Within r2SCAN, Hf(AsO4)Cl (C2/c) is found to have an average volume per atom of 17 Å³/atom.
hexagonal B4 Mn1 V1 (P6/mmm) was studied in r2SCAN, where its average volume per atom equals 8 Å³/atom.
antifluorite Mg$_2$Si was studied in r2SCANh, where its average volume per atom equals 21 Å³/atom. In the lab, it shows a volume of 21.34 Å³/atom (diffraction).
monoclinic Mo2 Rb1 S3 W1 (P2$_1$/m) was studied in r2SCAN+rVV10, where its average volume per atom equals 22 Å³/atom.